r2SCAN meta-GGA predicts that intermetallic La7Ir5 (C2/m, #12) has a V/N of 28.0 Å3/atom. r2SCAN meta-GGA predicts that Ba2CaO2F2 (I4/mmm) has a V/N of 18.8 Å3/atom. r2SCAN meta-GGA predicts that MnHC2O3 (P21/c) has a V/N of 10.4 Å3/atom. r2SCAN meta-GGA gives Ac3InO6 (actinium indium oxide) (Cmc21, #36) a V/N of 18.1 Å3/atom. r2SCAN meta-GGA predicts that Nd2Re3Si5 (neodymium rhenium silicide) (P4/mnc, #128) has a V/N of 17.3 Å3/atom. Experimentally, it has a volume of 17.10 Å³/atom (diffraction). r²SCAN+rVV10 predicts that ClO2NbF6 (Pmmn, #59) has a V/N of 14.2 Å3/atom. r2SCAN meta-GGA gives intermetallic Mg3Pt2In (Cmmm, #65) a V/N of 17.3 Å3/atom. r2SCAN meta-GGA gives intermetallic Sc4Rh2Ga (R-3m, #166) a V/N of 19.1 Å3/atom.